First-principles data

With r2SCAN+rVV10, we obtain for Ba3CaZr4O12 (space group I4mm) a volume of 14.4 Å³ per atom. Calculations on Sc2Ni3 (space group Cmce, no. 64) with r2SCAN meta-GGA yield a density of 5.91 g/cm³, an energy above competing phases of 51 meV/atom, a cohesive energy of 4.83 eV/atom and a states at Fermi level of 0.62 per eV per atom. With r2SCAN meta-GGA, we obtain for the (100) Gd8Ga7BO24 surface (space group P-1, no. 2) a surface energy of 0.94 J/m². With r2SCAN meta-GGA, we obtain for the (210) NdPt surface (space group Pnma, no. 62) a work function of 3.16 eV. Calculations on La2NiO4 (space group Cmce, no. 64) with r2SCAN+U yield a largest atomic moment of 1.61 μB, a magnetisation of 0.00 T and a lead of parallel spins over the best other order of -120 meV per magnetic atom. When it is measured, the ordered moment is 1.7 μB (for Ni, roughly, by neutron diffraction). With r2SCAN meta-GGA, we obtain for Y8WNi8Bi7 (space group F-43m, no. 216) (remark: the magnetic order is undecided) a net moment of 0.04 μB per atom. Calculations on a titanium substitutional on indium in BaIn2Se4 (space group Fddd, no. 70) with the study of a defect (r2SCAN+rVV10, against HSE06's band edges) yield a defect's formation energy in mid-gap, under the growth that favours it of 0.42 eV. With r2SCAN meta-GGA, we obtain for the (130) Ti6SiC4 surface (space group Cmcm, no. 63) an adsorption energy of whole H2O in r2SCAN of -0.92 eV. With r2SCAN meta-GGA, we obtain for Mn3Pd9Ga3Al (space group P4/mmm) a density of 9.68 g/cm³, an energy above competing phases of 38 meV/atom, a cohesive energy of 4.27 eV/atom and a states at Fermi level of 0.31 per eV per atom. Calculations on chalcopyrite MgSiAs2 (space group I-42d, no. 122) with derived from a search for surface states (r2SCAN+rVV10) (remark: may differ on a face or cut of like energy) yield a share of the crystal's semilocal gap that the face keeps of 74 %. Calculations on a dilute N dopant in TiV2C2 (space group Immm, no. 71) with r2SCAN meta-GGA yield a heat of solution of N on C's site of -2.89 eV, a heat of solution of N on C's site at saturation of 0.39 eV and a change of volume by one atom of N on C's site of -1.3 Å³. Calculations on Ag26MgF27 (space group Fm-3m, no. 225) with r2SCAN meta-GGA yield a net moment of 0.00 μB per atom. With r2SCAN meta-GGA, we obtain for Cd31RuSe32 (space group P1, no. 1) a density of 6.92 g/cm³, an energy above competing phases of 117 meV/atom and a cohesive energy of 2.52 eV/atom. With HSE06 hybrid DFT, we obtain for a neutral S vacancy in HgBeS2 (space group I-42d) a change of the net moment by a vacancy of 0.00 μB. With r2SCAN meta-GGA, we obtain for MnAl2 (space group Immm, no. 71) (spin polarization neglected) a bulk modulus of 158 GPa. With an optimally tuned hybrid with spin-orbit coupling, we obtain for beta-Y2Si2O7 (space group C2/m) a calculated band gap of 8.11 eV.